Simulation summary

- RhSb3 (space group Im-3): PBEsol, at 300 K with vibrations PBEsol volume at room temperature including vibrational effects 24.89 Å^3/atom [expt.: volume 24.59 Å³/atom (diffraction)]
- rhombohedral Li2HfI6 (space group R-3): r²SCAN ion-clamped dielectric constant (r²SCAN) 4.57
- CsCl-type ScRh: r²SCAN electrical resistivity at 300 K 4 μΩ-cm
- rhombohedral KZn4P3 (space group R-3m): HSE calculated band gap 1.2 eV